1. B2NAs [P-4m2]: r²SCAN formation energy 0.02 eV per atom
2. YAlN2 [P3m1]: PBEsol Debye temperature ΘD from the average sound velocity 438.3 K
3. TiRu3Al2 [P-3m1]: r²SCAN softest optical mode frequency at q = 0 (negative if unstable) 180.8 cm^-1
4. half-Heusler ScNiSb: rSCAN theoretical band gap 0.34 eV [experiment: band gap = 0.38 eV (Arrhenius fit of resistivity)]
5. TaP [P-6m2]: PBEsol DOS within ~0.2 eV of EF 0.147 states/eV per atom, polycrystalline shear modulus in the Voigt-Reuss-Hill approximation 133.4 GPa, E_VRH 332.1 GPa, elastic tensor component C11 309.2 GPa, elastic tensor component C12 125.4 GPa, elastic tensor component C13 170.6 GPa
6. TaNi2 [I4/mmm], -1% uniaxial strain along [110]: r²SCAN DOS within ~0.2 eV of EF 0.392 states/eV per atom, average Fermi velocity 4.528 10⁵ m/s, Drude plasma energy ħω_p averaged over directions 4.330 eV, ρ0λ averaged over transport directions 13.16 10⁻¹⁶ Ω m²
7. Cs2GeCl6 [Fm-3m]: PBEsol Hill-averaged Poisson ratio 0.272, longitudinal sound speed in the polycrystalline material 2.411 km s⁻¹, transverse elastic wave velocity in the polycrystal 1.349 km s⁻¹, Debye temperature ΘD from the average sound velocity 144.6 K
8. Mg3ZnO4 [P4/mmm], -2.4% biaxial strain in the (001) plane, other dimensions held: PW91 theoretical band gap 2.72 eV
9. ZnO [F-43m], +1.2% uniaxial strain along [110]: PBEsol on HSE06 bands + SOC directionally averaged electron mobility at 300 K 313.8 cm²/Vs, electron mobility μe in the loading direction at T = 300 K 322.3 cm²/Vs, μn (⊥ stress, avg., 300 K) 309.5 cm²/Vs [experiment: unstrained ZnO (adamantine, P63mc): electron mobility = 200 cm²/(V s) (300 K, Hall mobility)]
10. cooperite (PtS), -0.5% uniaxial strain along [001]: HSE06 theoretical band gap 1.70 eV [experiment: PtS (tetragonal, B17, P42/mmc): band gap = 0.64 eV (polycrystal, thermal gap, p-type)]
11. Al2BP3 [I-4m2], +0.5% uniaxial strain along [100]: PBEsol c 15.98 angstrom, ρ 2.524 g/cm^3, average nearest-neighbour interatomic distance 2.202 angstrom, distance from boron to the closest atom in its first coordination shell 2.088 angstrom, maximum distance from B to its first-shell neighbors 2.095 angstrom, avg. transverse strain εT -0.103 %
12. fluorite-type LaH2 [Fm-3m], +1% biaxial strain in the (001) plane: PET-MAD-S 1.6 (machine-learned potential) (remark: without LO-TO splitting) top zone-centre optical mode 962 cm^-1